Calculated properties

We ran HSE06 hybrid DFT on a P_N center in Ca3GeN3 [R-3, No. 148] (site fraction 1/12) and found that its computed maximum bandgap in the neighbourhood of the Fermi energy is 1.256 eV and its computed HOMO-LUMO energy gap ΔEHL is 1.256 eV.

When In8Se7S [P3m1, No. 156] is calculated with r2SCAN+D3(BJ), the computed maximum bandgap in the neighbourhood of the Fermi energy is 0.851 eV and the computed HOMO-LUMO energy gap ΔEHL is 0.851 eV.

When Ga substituting for Ge in thortveitite-type Sc2Ge2O7 [C2/m] (1 in 6) is calculated with HSE06 hybrid DFT, the computed maximum bandgap in the neighbourhood of the Fermi energy is 5.023 eV, the computed HOMO-LUMO energy gap ΔEHL is 0.093 eV, the net spin magnetization integrated over the cell is 1 μB and the highest spin moment of any atom is 0.402 μB.

When a Hg_Cu center in MnCu2GeS4 [I-42m, No. 121] (site fraction 1/8) is calculated with HSE06 hybrid DFT (remark: doubtful: the moment doesn't fit the electron count, so bands are partly filled on this k-mesh), the computed maximum bandgap in the neighbourhood of the Fermi energy is 1.190 eV, the computed HOMO-LUMO energy gap ΔEHL is 0.000 eV, the net spin magnetization integrated over the cell is 19.25 μB and the highest spin moment of any atom is 4.408 μB. Experimentally, undoped MnCu2GeS4 (orthorhombic wurtz-stannite, Pmn21) has a band gap of 2.21 eV (powder, diffuse reflectance UV-vis-NIR).

When a S_O center in ReOCl4 [I4, No. 79] (site fraction 1/5) is calculated with evGW0@r2SCAN, the computed maximum bandgap in the neighbourhood of the Fermi energy is 2.473 eV and the computed HOMO-LUMO energy gap ΔEHL is 2.473 eV.

When a neutral P-on-Al antisite (site 2 of 4) in Al4N3P [Pm] (32-atom cell) is calculated with DFT-LDA, the computed maximum bandgap in the neighbourhood of the Fermi energy is 0.956 eV and the computed HOMO-LUMO energy gap ΔEHL is 0.956 eV.

We ran DD-r2SCANH on a Ge_Al center in AlInZnTe4 [I-4, No. 82] (site fraction 1/5) and found that its computed maximum bandgap in the neighbourhood of the Fermi energy is 0.902 eV, its computed HOMO-LUMO energy gap ΔEHL is 0.876 eV, its net spin magnetization integrated over the cell is 1 μB and its highest spin moment of any atom is 0.118 μB.

When Ga5In3P8 [Cm, No. 8] is calculated with r2SCAN meta-GGA, the computed maximum bandgap in the neighbourhood of the Fermi energy is 1.251 eV and the computed HOMO-LUMO energy gap ΔEHL is 1.251 eV.